Calculated properties

Cu<sub>2</sub>CdIn<sub>2</sub>Se<sub>3</sub>S<sub>2</sub> (Cm, monoclinic)
functional: DFT (r2SCAN)
remark: without LO-TO splitting
highest phonon wavenumber at q = 0 (without LO–TO splitting): 325 1/cm

TaVNi<sub>6</sub> (Cmmm, orthorhombic)
functional: hybrid DFT (HSE06)
remark: without LO-TO splitting
highest phonon wavenumber at q = 0 (without LO–TO splitting): 287 1/cm

InGa6P7 (R3m)
functional: MACE-MPA-0 (machine-learned potential)
remark: without LO-TO splitting
highest phonon wavenumber at q = 0 (without LO–TO splitting): 365 1/cm

ScAuIn (F-43m, cubic)
functional: DFT (PBEsol)
remark: without LO-TO splitting
highest phonon wavenumber at q = 0 (without LO–TO splitting): 196 1/cm

NbWAl (Imma, orthorhombic)
functional: DFT (r2SCAN)
remark: without LO-TO splitting
highest phonon wavenumber at q = 0 (without LO–TO splitting): 524 1/cm

BeZnGe<sub>2</sub>N<sub>4</sub> (I-4, tetragonal)
functional: PET-OMat-S (machine-learned potential)
remark: without LO-TO splitting
highest phonon wavenumber at q = 0 (without LO–TO splitting): 724 1/cm

Cd6Te5Se (Cm), +0.75% biaxial strain in the (010) plane
functional: MACE-MPA-0 (machine-learned potential)
remark: without LO-TO splitting
highest phonon wavenumber at q = 0 (without LO–TO splitting): 158 1/cm

La<sub>2</sub>Co<sub>2</sub>AlSi (P4mm, tetragonal)
functional: DFT (r2SCAN)
remark: without LO-TO splitting
highest phonon wavenumber at q = 0 (without LO–TO splitting): 358 1/cm

CaIrO3-type magnesium metagermanate, biaxially strained by -2% in the (010) plane
functional: DFT (r2SCAN)
remark: without LO-TO splitting
highest phonon wavenumber at q = 0 (without LO–TO splitting): 797 1/cm
experiment: unstrained MgGeO3 (R-3): highest zone-centre phonon 722 cm⁻¹ (powder, Raman and infrared spectroscopy)

Ge<sub>4</sub>Se<sub>2</sub>STe (Cmmm, orthorhombic)
functional: DFT (PBEsol)
remark: without LO-TO splitting
highest phonon wavenumber at q = 0 (without LO–TO splitting): 181 1/cm

TaNi<sub>2</sub> (Fd-3m, cubic)
functional: hybrid DFT (HSE06)
remark: without LO-TO splitting
highest phonon wavenumber at q = 0 (without LO–TO splitting): 399 1/cm

ZnV2O6 (Amm2)
functional: SevenNet-l3i5+D3(BJ) (machine-learned potential)
remark: without LO-TO splitting
highest phonon wavenumber at q = 0 (without LO–TO splitting): 1019 1/cm
experiment: ZnV2O6 (C2/m): highest zone-centre phonon 914 cm⁻¹ (powder, Raman)

tetragonal Ru<sub>2</sub>Ge<sub>3</sub>, 12 GPa
functional: DFT (PBEsol)
remark: without LO-TO splitting
highest phonon wavenumber at q = 0 (without LO–TO splitting): 371 1/cm

NiAl5 (P-3m1)
functional: EAM (force field)
remark: without LO-TO splitting
highest phonon wavenumber at q = 0 (without LO–TO splitting): 300 1/cm

SrMgAsBr (P4/nmm, tetragonal)
functional: MACE-MPA-0 (machine-learned potential)
remark: without LO-TO splitting
highest phonon wavenumber at q = 0 (without LO–TO splitting): 237 1/cm

In<sub>2</sub>AlPSb<sub>2</sub> (Cm, monoclinic), 1 GPa
functional: hybrid DFT (HSE06)
remark: without LO-TO splitting
highest phonon wavenumber at q = 0 (without LO–TO splitting): 419 1/cm

zinc-blende GaSb (F-43m), at 3 GPa
functional: vdW-DF3-opt2
remark: without LO-TO splitting
highest phonon wavenumber at q = 0 (without LO–TO splitting): 231 1/cm
experiment: GaSb (zinc blende, F-43m) at ambient pressure: highest zone-centre phonon 225.6 cm⁻¹ (Raman scattering)

Cu<sub>2</sub>ZnSiSSe<sub>3</sub> (Cm, monoclinic), biaxially strained by +1.6% in the (001) plane
functional: PET-OMat-S+D3(BJ) (machine-learned potential)
remark: without LO-TO splitting
highest phonon wavenumber at q = 0 (without LO–TO splitting): 448 1/cm

BaCdIn<sub>3</sub> (I-4m2, tetragonal), +1% uniaxial strain parallel to [100]
functional: PET-MAD-S 1.6 (machine-learned potential)
remark: without LO-TO splitting
highest phonon wavenumber at q = 0 (without LO–TO splitting): 158 1/cm

Ba<sub>2</sub>YZrO<sub>6</sub> (C2/m, monoclinic), (001) plane strained biaxially by +2.4%, remaining dimensions unchanged
functional: DFT (PBEsol)
remark: without LO-TO splitting
highest phonon wavenumber at q = 0 (without LO–TO splitting): 675 1/cm

ordered Sn<sub>0.25</sub>Ge<sub>0.75</sub>S (Pm, monoclinic), (001) plane strained biaxially by +2.4%, remaining dimensions unchanged
functional: r2SCAN+rVV10
remark: without LO-TO splitting
highest phonon wavenumber at q = 0 (without LO–TO splitting): 331 1/cm

Nb<sub>4</sub>Ni (C2/m, monoclinic)
functional: DFT (r2SCAN)
remark: without LO-TO splitting
highest phonon wavenumber at q = 0 (without LO–TO splitting): 228 1/cm

MgIn<sub>2</sub>SnAs<sub>4</sub> (I-42m, tetragonal), 2 GPa
functional: DFT (LDA)
remark: without LO-TO splitting
highest phonon wavenumber at q = 0 (without LO–TO splitting): 316 1/cm

AgPbAlTe<sub>3</sub> (Cm, monoclinic)
functional: PET-OMat-S+D3(BJ) (machine-learned potential)
remark: without LO-TO splitting
highest phonon wavenumber at q = 0 (without LO–TO splitting): 322 1/cm

CB<sub>4</sub>Cl<sub>6</sub>O (R3m, rhombohedral)
functional: SevenNet-0+D3(BJ) (machine-learned potential)
remark: without LO-TO splitting
highest phonon wavenumber at q = 0 (without LO–TO splitting): 2220 1/cm

Sb<sub>3</sub>Ga<sub>2</sub>PAs<sub>4</sub> (Imm2, orthorhombic)
functional: DFT (r2SCAN)
remark: without LO-TO splitting
highest phonon wavenumber at q = 0 (without LO–TO splitting): 323 1/cm

MgLu<sub>2</sub>RhO<sub>6</sub> (R-3, rhombohedral)
functional: DFT (r2SCAN)
remark: without LO-TO splitting
highest phonon wavenumber at q = 0 (without LO–TO splitting): 681 1/cm

wurtzite indium arsenide (P6<sub>3</sub>mc, hexagonal), -1.6% uniaxial strain parallel to [0001]
functional: DFT (r2SCAN)
remark: without LO-TO splitting
highest phonon wavenumber at q = 0 (without LO–TO splitting): 214 1/cm
experiment: InAs (P63mc): highest zone-centre phonon 217.2 cm⁻¹ (nanostructure, 78 K, Raman scattering)

PbSnO3 (Pnma)
functional: DFT (r2SCAN)
remark: without LO-TO splitting
highest phonon wavenumber at q = 0 (without LO–TO splitting): 739 1/cm

Hg<sub>2</sub>Te<sub>2</sub>Se<sub>3</sub>S (Cm, monoclinic)
functional: r2SCAN+D3(BJ)
remark: without LO-TO splitting
highest phonon wavenumber at q = 0 (without LO–TO splitting): 306 1/cm

Cd<sub>3</sub>HgSb<sub>4</sub>As<sub>4</sub> (R3m, rhombohedral), biaxially strained by +3% in the (0001) plane
functional: CHGNet 0.3.0 (machine-learned potential)
remark: doubtful: it relaxed to a cell whose proportions differ from the given one's by over 8%; without LO-TO splitting
highest phonon wavenumber at q = 0 (without LO–TO splitting): 139 1/cm

VRuPtPd (Pmmm, orthorhombic), using the TaRuPtPd cell parameters
functional: hybrid DFT (HSE06)
remark: without LO-TO splitting
highest phonon wavenumber at q = 0 (without LO–TO splitting): 204 1/cm